Simulation summary

PBEsol+SOC gives Cd3Fe2Ru (space group P4/mmm) a calculated band gap of 0.00 eV.

r2SCAN+D3(BJ) predicts that Sb4Se3 (space group R-3m) (external pressure of 1 GPa) (remark: doubtful: so small a gap may close between the k-points) has a calculated band gap of 0.02 eV.

HSE06 hybrid DFT gives HgS4Zn3 (space group Cm) a calculated band gap of 2.23 eV.

evGW@r2SCAN gives Rb2MnCl5Br (space group I4mm) a calculated band gap of 4.04 eV.

evGW@r2SCAN predicts that GaInN2 (space group P3m1) (uniaxially strained by -3% along [0001]) has a calculated band gap of 1.61 eV. In the lab, In0.5Ga0.5N (alloy, wurtzite, P63mc) shows a band gap of 1.75 eV (film, 295 K, optical absorption).

LC-ωPBE gives As2BaMg2 (space group Fddd) (same cell size and shape as BaMg2P2) a calculated band gap of 5.47 eV.

HSE06 hybrid DFT predicts that CaLi4P2 (space group R-3m) has a calculated band gap of 1.73 eV.

rev-vdW-DF2 gives cubic antiperovskite Ca3OSn (biaxially strained by +0.75% in the (111) plane) a calculated band gap of 0.00 eV.

r2SCAN meta-GGA predicts that Y2LaInO (space group P4/mmm) (on the lattice of Y2ScInO) has a calculated band gap of 0.00 eV.

DFT (PBEsol) gives HgMgSe2 (space group P-4m2) a calculated band gap of 0.56 eV.

r2SCAN meta-GGA predicts that LuNbO2S2 (space group C2) has a calculated band gap of 1.02 eV.

N12-SX gives F2HNa3 (space group Immm) (uniaxially strained by -0.8% along [001]) a calculated band gap of 6.06 eV.

HSE03 gives CLu4S2 (space group Cmmm) a calculated band gap of 0.00 eV.

HISS gives GaTi3 (space group I4/mmm) a calculated band gap of 0.00 eV.

HSE06 hybrid DFT predicts that AuBr3 (space group R-3m) (remark: doubtful) has a calculated band gap of 0.28 eV.

DFT-LDA gives B4InNP4 (space group R3m) a calculated band gap of 0.41 eV.